DFT results

CdZn3O4 (P4/mmm)
functional: MACE-MPA-0 (machine-learned potential)
cell volume per atom: 11.2 A^3/atom

Si4Ta3Zr (Cmc21)
functional: r2SCAN meta-GGA
cell volume per atom: 15.7 A^3/atom

CoNi2Pt (P2/m)
functional: SevenNet-0 (machine-learned potential)
cell volume per atom: 12.3 A^3/atom

C6Si5Sn (P3m1), -2% uniaxial deformation along [0001]
functional: GFN1-xTB (tight binding)
cell volume per atom: 11.4 A^3/atom

LaBiAl2O6 (R32), +1% biaxial strain in the (0001) plane
functional: DFT (PBEsol)
cell volume per atom: 11.0 A^3/atom

face-centered cubic In
functional: vdW-DF-C09
cell volume per atom: 26.0 A^3/atom
lab value: In (I4/mmm): volume 26.14 Å³/atom (diffraction)

NiPdSi2 (P21/m), (001) in-plane biaxial strain of -1%
functional: DFT (PBEsol)
cell volume per atom: 13.1 A^3/atom

AlAs5In4 (R3m)
functional: MACE-MPA-0 (machine-learned potential)
cell volume per atom: 28.3 A^3/atom

HfMo2N3 (Cm)
functional: DFT (PBE)
cell volume per atom: 10.7 A^3/atom

MgCd2Zn2O5 (C2/m), -0.75% uniaxial strain along [100]
functional: MACE-MPA-0 (machine-learned potential)
cell volume per atom: 11.5 A^3/atom

α-cristobalite GaO4P, +1.6% uniaxial deformation along [010]
functional: DFT (PBEsol)
cell volume per atom: 14.4 A^3/atom
lab value: unstrained GaO4P (C2221): volume 13.89 Å³/atom (diffraction)

alpha-PbO2-type O2Ti, +1.6% uniaxial deformation along [001]
functional: DFT-LDA
cell volume per atom: 9.9 A^3/atom
lab value: unstrained O2Ti (P42/mnm): volume 10.39 Å³/atom (diffraction)

Pb2STe (P3m1)
functional: DFT (PBE)
cell volume per atom: 39.8 A^3/atom

CN2Ta3 (Amm2), (001) in-plane biaxial strain of -1%
functional: MACE-MPA-0 (machine-learned potential)
cell volume per atom: 11.5 A^3/atom

alpha-Ga2O3 (R-3c), (0001) in-plane biaxial strain of +1%
functional: GFN1-xTB (tight binding)
cell volume per atom: 10.6 A^3/atom
lab value: unstrained Ga2O3 (C2/m): volume 10.44 Å³/atom (273 K, diffraction)

Nb3P4Ta (C2)
functional: WC
cell volume per atom: 15.7 A^3/atom

CInTi2 MAX phase
functional: PW91
cell volume per atom: 15.2 A^3/atom

N2NbTi (C2/m), +0.8% uniaxial deformation along [100]
functional: DFT-LDA
cell volume per atom: 9.8 A^3/atom

CuInP2Se6 (P-31c), (0001) in-plane biaxial strain of +1.5%
functional: SevenNet-0+D3(BJ) (machine-learned potential)
cell volume per atom: 22.8 A^3/atom

Co4Fe7Ni3 (P4/mmm), -0.75% uniaxial deformation along [001]
functional: EAM (force field)
cell volume per atom: 11.4 A^3/atom

NiPtSi2 (Pm)
functional: PET-OMat-S (machine-learned potential)
cell volume per atom: 13.3 A^3/atom

Sn2PbZrO6 (Fm-3m)
functional: MACE-MPA-0 (machine-learned potential)
cell volume per atom: 15.0 A^3/atom

AuCu2Ni3Sn2 (Pm)
functional: r2SCAN meta-GGA
cell volume per atom: 14.0 A^3/atom

Cu3Co (P4/mmm)
functional: vdW-DF-C09
cell volume per atom: 11.2 A^3/atom

α-AlF3
functional: DFT (PBEsol)
cell volume per atom: 11.1 A^3/atom
lab value: volume 10.90 Å³/atom (diffraction)

LaLiMo2O8 (I-4), under 2 GPa
functional: DFT (PBE)
cell volume per atom: 13.3 A^3/atom

NbO6Sr2Ti (P4/mmm), (001) in-plane biaxial strain of -1.5%
functional: r2SCAN meta-GGA
cell volume per atom: 12.3 A^3/atom

Nb3TaCo12 (R-3m)
functional: SevenNet-0 (machine-learned potential)
cell volume per atom: 12.1 A^3/atom

AsCs2I6Li (P4/mmm), (001) in-plane biaxial strain of +2%
functional: DFT (PBEsol)
cell volume per atom: 39.9 A^3/atom

Ge2HfO8Zr (I-4), (100) in-plane biaxial strain of +2.25%
functional: DFT (PBEsol)
cell volume per atom: 10.6 A^3/atom

CoNi2O6W (R3), under 8 GPa
functional: DFT (PBE)
cell volume per atom: 10.0 A^3/atom

InN2Sc (R-3m), +1.5% uniaxial deformation along [0001]
functional: DFT (PBE)
cell volume per atom: 12.4 A^3/atom